Computed values

- In4La3Ge2 (C2/m): r2SCAN ΔEf -0.70 eV/atom
- Mn2CoPb3 (Cmmm): PET-OMat-S (machine-learned potential) ΔEf 0.26 eV/atom
- Rb2AsGeH (P21/m): r²SCAN+rVV10 ΔEf -0.39 eV/atom
- GeCu3O4 (Pc): r2SCAN (remark: doubtful: it includes the strain energy of another functional's geometry) ΔEf -0.92 eV/atom
- VHg (R-3m): MACE-MPA-0 (machine-learned potential) (remark: not the ground state) ΔEf 0.51 eV/atom
- Al3As2Sb (Immm): HSE06 (remark: doubtful: it includes the strain energy of another functional's geometry) ΔEf -0.17 eV/atom
- ordered NbFeRuAl0.75Ga0.25 (P-43m): vdW-DF-cx (remark: doubtful: it includes the strain energy of another functional's geometry) ΔEf -0.46 eV/atom
- Co3Mo (P-6m2): HSE06 (remark: doubtful: it includes the strain energy of another functional's geometry) ΔEf 0.32 eV/atom [expt.: Co3Mo (P63/mmc): formation enthalpy -21.2 kJ/mol (298 K, solid-electrolyte emf data)]